Simulation summary

HSE06 run on BaAg4As2 (R-3m, no. 166) finished: calculated band gap = 0.00 eV
PET-OMat-S (machine-learned potential) run on Ca2NiPd (Fm-3m, no. 225) finished: lowest optical phonon frequency at Γ (imaginary shown as negative) = 73.20 cm-1
LDA run on CsYCdBr6 (P312, no. 149) (remark: doubtful) finished: hole conductivity effective mass (directional harmonic mean) = 3.923 m0
r2SCAN run on InAl4P2Sb3 (R3m), at 4 GPa (remark: without LO-TO splitting) finished: highest-frequency Γ mode without LO–TO splitting = 465 cm-1
PBEsol run on SrO (P63/mmc, no. 194), starting prototype: wurtzite finished: mean atomic volume = 19.9 Å³ per atom [measured: SrO (Fm-3m): volume 17.19 Å³/atom (298 K, diffraction)]
r2SCAN run on InGa5AlAs7 (R3m, no. 160) finished: calculated band gap = 0.64 eV
mBJ run on MgHg3Se2Te2 (Cmm2, no. 35) finished: electron effective mass m* = 0.09 m0
r2SCAN run on Ni3Sb (Pm-3m, no. 221) (remark: without LO-TO splitting) finished: highest-frequency Γ mode without LO–TO splitting = 251 cm-1
PET-OMat-S (machine-learned potential) run on RbNaZn2As2 (P-3m1, no. 164) finished: bulk modulus = 32 GPa
PBEsol run on LaNi3Cu2 (P6/mmm) finished: ρ × λ parallel to the c axis = 10.31 10⁻¹⁶ Ω m²
SCAN run on NiZnAl (P42/mmc) finished: electronic density of states near the Fermi level (within about 0.2 eV) = 0.349 states/eV per atom
LDA run on NiSi2 (Fm-3m, no. 225), ε_biax = +1.5% in the (110) plane finished: electronic density of states near the Fermi level (within about 0.2 eV) = 0.302 states/eV per atom, average band velocity magnitude at EF = 6.659 10⁵ m/s, elastic strain energy = 4.516 meV/atom, ⟨σ∥⟩ (tension positive) = 3.689 GPa
rVV10 run on ZrPt2S3Se3 (P3m1) finished: polycrystalline shear modulus in the Voigt-Reuss-Hill approximation = 27.92 GPa, isotropic Young's modulus in the Voigt–Reuss–Hill (VRH) scheme = 69.48 GPa, elastic constant C11 = 144.6 GPa, elastic constant C12 = 40.71 GPa, elastic constant C13 = 23.44 GPa
HSE06@PBE run on K2PtF4 (P4/mmm, no. 123) finished: calculated band gap = 3.19 eV
r²SCAN+D3(BJ)-ATM run on Ga2In3N5 (R3m) finished: calculated band gap = 0.34 eV
r2SCAN run on Mg2AgSb (Fm-3m, no. 225) (remark: without LO-TO splitting) finished: highest-frequency Γ mode without LO–TO splitting = 189 cm-1